Compound	Symmetry	Case	experimental value	Functional	Remark	Result
fluorite-type nickel disilicide	-	-	volume 13.17 Å³/atom (diffraction)	LDA	-	cell volume per atom 12.8 Å³ per atom
LuSi2	P6/mmm	+1.5% biaxial strain in the (0001) plane	unstrained LuSi2 (AlB2 type, P6/mmm): a = 3.745, c = 4.05 Å; unstrained LuSi2 (phase not stated): density 7.8 g/cm³ (X-ray)	PBE	-	a-axis length 4.158 Å; unit-cell edge length c 3.742 Å; ρ$_{calc}$ 6.851 g/cc; nearest-neighbor distance averaged over all atoms 2.615 Å; minimum first-shell coordination distance d$_{min}$ of Lu 3.043 Å; largest Lu–ligand distance in the first coordination shell 3.043 Å
cobalt metal	No. 229	-	Co (Im-3m): ordered moment 1.7 μB (film, for Co)	r²SCAN	-	N(E) within ~0.2 eV of E$_{F}$ 0.900 states/eV per atom; Fermi velocity averaged over the Fermi surface 5.102 10⁵ m/s; spin polarisation in the vicinity of the Fermi level -72.51 %; max. atomic spin moment m$_{s}$ 1.967 μB
WNbS$_{2}$Te$_{2}$	No. 156	-0.5% strain applied along the [1$\bar{1}$00] axis	-	LDA	-	calculated bandgap 0.00 eV
hcp elemental cadmium	No. 194	ε = +2.25% along [11$\bar{2}$0], all other strain components zero	-	PBE	-	lowest zone-centre optic mode frequency (negative when imaginary) 41.47 cm-1
zinc-blende MgSe	F-43m	-	-	r²SCAN	-	polycrystalline transverse sound velocity 2.345 km/s; θ$_{D}$^el 264.1 K
CuLaSbO	No. 129	-	-	PBE	-	ρ$_{calc}$ 6.769 g/cc; nearest-neighbor distance averaged over all atoms 2.511 Å; a-axis length 4.087 Å; unit-cell edge length c 9.991 Å; average Cu-site bond length (8 nearest neighbors) 2.766 Å
CuAgGeS$_{3}$	No. 8	-	-	SevenNet-l3i5 (machine-learned potential)	-	cell volume per atom 20.8 Å³ per atom
titanium tungsten oxide (TiWO$_{5}$)	No. 107	at 10 GPa	-	PBEsol	-	calculated smallest valence-to-conduction band gap at the same k-point 0.834 eV
CdHg$_{4}$SeTe$_{4}$	No. 82	-	-	Stillinger-Weber (force field)	-	Voigt–Reuss–Hill shear modulus 16.15 GPa; Hill Young's modulus E$_{H}$ 43.18 GPa; C$_{11}$ 62.93 GPa; C$_{12}$ 33.20 GPa; C$_{13}$ 35.95 GPa; C$_{33}$ 60.20 GPa
GeSi$_{11}$	No. 25	+1% strain applied along the [010] axis	-	Tersoff (force field)	-	cell volume per atom 20.3 Å³ per atom
Fe3Co2Pt	Cmmm	-	-	PBEsol	-	net magnetic moment μ 2.03 μB/atom
thallium hexachlorostannate	No. 225	-	-	PBEsol	-	CBM effective mass 0.42 m0
Ge$_{2}$SeTe	-	ultrathin sheet	-	HSE03	-	ionization energy 4.39 eV
wurtzite-derived magnesium germanium nitride	-	-	-	PBE	doubtful: it includes the strain energy of another functional's geometry	formation energy from the elements -0.54 eV/atom
Ba$_{3}$Ga$_{3}$Si$_{2}$VO$_{14}$	No. 150	-	-	LDA	-	cell volume per atom 13.4 Å³ per atom
Cd$_{2}$AsCl	No. 156	+2% strain applied along the [0001] axis	-	PW91	-	lowest zone-centre optic mode frequency (negative when imaginary) 35.44 cm-1
Li$_{2}$GeTeO$_{6}$	No. 146	-	-	PBE	-	CBM effective mass 0.55 m0
bcc elemental magnesium	-	-	Mg (P63/mmc): shear modulus 16.5 GPa (298 K), Poisson's ratio 0.29 (isotropic); Mg (hcp, P63/mmc): Young's modulus 45 GPa (298 K)	MEAM (force field)	-	Voigt–Reuss–Hill shear modulus 18.68 GPa; Hill Young's modulus E$_{H}$ 48.06 GPa; C$_{11}$ 46.77 GPa; C$_{12}$ 32.85 GPa; C$_{44}$ 35.25 GPa; Hill-averaged Poisson ratio 0.286
In$_{2}$TeSe	No. 8	-0.8% strain applied along the [100] axis	-	MACE-MPA-0+D3(BJ) (machine-learned potential)	-	cell volume per atom 32.5 Å³ per atom
barium ruthenium tantalum oxide (Ba$_{2}$RuTaO$_{6}$)	No. 123	-	-	PET-OMat-S (machine-learned potential)	-	incompressibility 158 GPa
intermetallic MnFe$_{2}$Pd	No. 47	cell parameters taken from MnFe$_{2}$Ni	-	LDA (VWN)	-	N(E) within ~0.2 eV of E$_{F}$ 1.686 states/eV per atom; Fermi velocity averaged over the Fermi surface 2.462 10⁵ m/s; max. atomic spin moment m$_{s}$ 0.000 μB
InBN$_{2}$	No. 156	-	-	LDA	-	hole conductivity effective mass (directional harmonic mean) 0.368 m0
intermetallic Fe$_{9}$PtPd$_{2}$	No. 123	biaxially strained by +1% in the (001) plane	-	rev-vdW-DF2	-	net magnetic moment μ 2.09 μB/atom
CoNiIn2	P4/mmm	-	-	MACE-MPA-0 (machine-learned potential)	without LO-TO splitting	highest Γ-point phonon frequency 169 cm-1
GeS	R3m	+0.75% biaxial strain in the (0001) plane	unstrained GeS (Pnma): smallest direct gap 1.7 eV (single crystal, 20 K, photoreflectance)	GW (G0W0 from PBE)	doubtful: the step to a band edge, which was taken from another method's bands, may not hold here	calculated smallest valence-to-conduction band gap at the same k-point 0.236 eV
WP	P-6m2	-	-	PBEsol	-	N(E) within ~0.2 eV of E$_{F}$ 0.379 states/eV per atom; Fermi velocity averaged over the Fermi surface 6.864 10⁵ m/s
iron trigallide	No. 136	cell parameters taken from OsGa$_{3}$	-	r2SCANh	-	calculated bandgap 1.14 eV
cesium potassium osmium oxide (CsKOs$_{4}$O$_{12}$)	No. 119	-	-	PBEsol	-	cell volume per atom 14.3 Å³ per atom
α-trigermanium tetranitride	-	-2.25% strain applied along the [1$\bar{1}$00] axis	-	HSE06@PBE	-	calculated smallest valence-to-conduction band gap at the same k-point 3.907 eV
Al$_{2}$GaNAs$_{2}$	No. 156	-	-	PET-MAD-S 1.6 (machine-learned potential)	-	Voigt–Reuss–Hill shear modulus 41.51 GPa; Hill Young's modulus E$_{H}$ 107.9 GPa; C$_{11}$ 135.9 GPa; C$_{12}$ 68.19 GPa; C$_{13}$ 50.18 GPa; C$_{33}$ 207.8 GPa
intermetallic Mn$_{2}$FeNi$_{3}$	No. 47	-2% strain applied along the [100] axis	-	MEAM (force field)	-	cell volume per atom 11.5 Å³ per atom